Simulation summary

BiTeCl (P63mc), sheet, 2 layers by PBE+D3(BJ) -> mean distance to the nearest neighbour 2.970 Å, height between the outermost atoms 9.698 Å, mean spacing of the layers 6.297 Å
ordered W0.75Mo0.25SeTe0.75S0.25 (Pm) by HSEsol -> calculated band gap 1.07 eV
ThNi (Pnma) by r2SCAN -> lattice constant a 14.14 Å, lattice constant b 4.248 Å, lattice constant c 5.728 Å; vs experiment: a = 14.146, b = 4.286, c = 5.702 Å (diffraction, on the paper's own axes)
SnPtS4 (C2/m), two-dimensional structure, layer count 3 by MS2 -> ionization energy 6.27 eV
ordered In0.5Ga0.5AlO3 (R3) by PBE -> electron effective mass 0.28 electron masses
Al2S3 (R-3c), (0001) surface, 10.9 Å film by HSE06 -> electron affinity 5.45 eV
ordered TaAs1.5P0.5 (Cm) by PBEsol -> lattice constant a 9.204 Å, lattice constant b 3.332 Å, lattice constant c 7.697 Å
ordered AlAs0.25P0.25Sb0.5 (Pm) by PBE+D3(BJ) (remark: doubtful: it includes the strain energy of another functional's geometry) -> energy of mixing from Al2AsSb and Al2PSb in the R3m structure 1.488 meV/atom
alpha-SnO (P4/nmm), two-dimensional structure, layer count 3 by optB88-vdW -> ionization energy 4.36 eV; vs experiment: SnO (P4/nmm): ionisation energy 4.65 eV (film, p-type, measured in air, photoelectron spectroscopy in air)
ordered HgSe0.2Te0.8 (Cm) by MACE-MPA-0 (machine-learned potential) -> formation energy -0.19 eV per atom
tetradymite-type Sb2SeTe2 (R-3m), sheet, 3 layers by LDA -> ionization energy 4.74 eV
tetragonal BaSnF4 by PBE+D3 -> calculated widest gap near the Fermi level 3.571 eV, calculated gap between filled and empty levels 3.571 eV